| formula | space group | case | method | remark | result | experiment |
|---|---|---|---|---|---|---|
| α-Sn | Fd-3m | - | GFN1-xTB (tight binding) | - | atomic volume 34.4 Å^3/atom | volume 34.19 Å³/atom (diffraction) |
| Sc2AlBi3 | P-6m2 | - | r2SCAN | doubtful: it includes the strain energy of another functional's geometry | formation energy per atom -0.37 eV atom⁻¹ | - |
| Ti3W3Al2C4 | P3m1 | - | PET-OMat-S (machine-learned potential) | - | shear modulus (VRH average) 127.0 GPa; modulus of elasticity (Hill average) 316.4 GPa; elastic constant C11 359.4 GPa; elastic constant C12 119.4 GPa; elastic constant C13 137.2 GPa; elastic constant C33 362.0 GPa | - |
| strontium zirconium titanium oxide (Sr₂ZrTiO₆) | Amm2, orthorhombic | - | rigid-ion Morse (force field) | doubtful | bulk modulus K 175 GPa | - |
| AuCu3Sn4 | C2 | +0.5% biaxial strain in the (001) plane | r²SCAN+rVV10 | - | average DOS within approximately ±0.4 eV of the Fermi level 0.314 states/eV per atom | - |
| GaAlNSb | Cm, monoclinic | - | PBE | - | density 5.081 g/cm³; average nearest-neighbour interatomic distance 2.124 Å; a-axis length 14.78 Å; unit-cell parameter b 3.157 Å; cell length c 7.194 Å; conventional-cell β 115.2 deg | - |
| CaZrFe₄ intermetallic | F4̄3m, cubic | - | PBE | - | average DOS within approximately ±0.2 eV of the Fermi level 0.758 states/eV per atom; spin polarization ratio near the Fermi energy 15.90 %; maximum site-projected spin moment 1.700 Bohr magnetons | - |
| zirconium titanium oxide (ZrTiO₄) | P2₁/m, monoclinic | - | PBE | - | atomic volume 11.2 Å^3/atom | - |
| Mg₂SiO₄ | P3̄m1, trigonal | under uniaxial strain of +2% in the [0001] direction | r2SCAN | - | effective mass of electrons 0.42 mₑ | - |
| tantalum niobium selenide (TaNbSe₃) | P2₁/m, monoclinic | - | WC | - | average DOS within approximately ±0.2 eV of the Fermi level 0.446 states/eV per atom | - |
| WMoO6 | - | sheet, +1.5% biaxial strain in its plane | HSE06 | doubtful | EA 7.90 eV | - |
| barium tin hafnium oxide (BaSnHf₂O₆) | Amm2, orthorhombic | - | PBE0@PBE | - | calculated bandgap 5.23 eV | - |
| strontium calcium tin oxide (SrCaSn₂O₆) | P4/mmm, tetragonal | - | PBEsol | - | atomic volume 13.2 Å^3/atom | - |
| manganese cadmium telluride (Mn₅CdTe) | P4/mmm, tetragonal | - | MACE-MPA-0 (machine-learned potential) | - | elastic constant C44 47.16 GPa; maximum phonon frequency at Γ (simulation cell) 203.4 1/cm | - |
| Sr2FeOsO6 | Fm-3m | - | PBE | - | atomic volume 12.5 Å^3/atom | - |
| 2H-SiGe | - | - | HSE06 | - | calculated bandgap 1.02 eV | Si0.5Ge0.5 (alloy, amorphous): optical gap 1.45 eV (film, hydrogenated a-Si,Ge:H, about 50 at.% Ge, glow discharge, Tauc plot) |
| Si₂CGe | P3m1, trigonal | under uniaxial strain of -2.25% in the [0001] direction | PBE | - | a-axis length 3.493 Å; cell length c 23.23 Å; density 3.810 g/cm³; average nearest-neighbour interatomic distance 2.056 Å; distance from silicon to the closest atom in its first coordination shell 1.883 Å; maximum first-shell Si–neighbour separation r_max 2.340 Å | - |
| Mn₂Pt₃Ni₃ intermetallic | P4mm, tetragonal | under uniaxial strain of +3% in the [100] direction | PBEsol | - | atomic volume 12.9 Å^3/atom | - |
| rubidium nickel phosphide (Rb₂NiP₂) | Cmcm, orthorhombic | - | PBE | - | a-axis length 6.700 Å; unit-cell parameter b 14.20 Å; cell length c 5.780 Å | - |
| WSeS | P6̄m2, hexagonal | - | PBE+D3(BJ) | - | atomic volume 18.6 Å^3/atom | - |
| rock-salt TiN | - | - | PBEsol | - | average DOS within approximately ±0.2 eV of the Fermi level 0.405 states/eV per atom | - |
| MnFeCoNi | P2/m | -2.25% biaxial strain in the (001) plane | MEAM (force field) | - | atomic volume 11.2 Å^3/atom | - |
| scandium indium nitride (ScInN₂) | P3m1, trigonal | (0001) biaxial strain, ε = +2.4% | PBE | doubtful | mean clamped-ion dielectric constant 7.230; orientationally averaged refractive index in the long-wavelength limit 2.689 | - |
| TiMo3S4Se4 | Pmm2 | +3% biaxial strain in the (010) plane, other dimensions held | rev-vdW-DF2 | doubtful: the average over energy may be far from the value at the Fermi level itself, and can even change the other way | average DOS within approximately ±0.4 eV of the Fermi level 0.354 states/eV per atom | - |